Calculated properties

Within r2SCAN+rVV10, Li₂(OH)Cl [Cmcm, no. 63] is found to have a cell volume per atom of 11.4 A^3/atom. Within r2SCAN+U, Ga₂Cr₃O₈ [P1, no. 1] is found to have a cell volume per atom of 9.8 A^3/atom. TlHg₃O₂F₃ [Cm, no. 8] was studied in PBE, where its cell volume per atom equals 20.3 A^3/atom. Within r2SCAN+rVV10, Ra(PF6)2 [P-3m1] is found to have a cell volume per atom of 13.8 A^3/atom. Within PBE, LaYSc₂O₆ [P2₁/m, no. 11] is found to have a cell volume per atom of 13.0 A^3/atom. Na₃NbO₄ [P2/c, no. 13] (without spin polarization) was studied in r²SCAN, where its cell volume per atom equals 12.0 A^3/atom. As measured, Na3NbO4 (C2/m) has a volume of 12.25 Å³/atom (300 K, diffraction). Within r²SCAN, Cs₂PdCl₂F₄ [I4/mmm, no. 139] is found to have a cell volume per atom of 22.7 A^3/atom. BaBeSi₂Te₆ [P1, no. 1] was studied in r²SCAN, where its cell volume per atom equals 32.5 A^3/atom.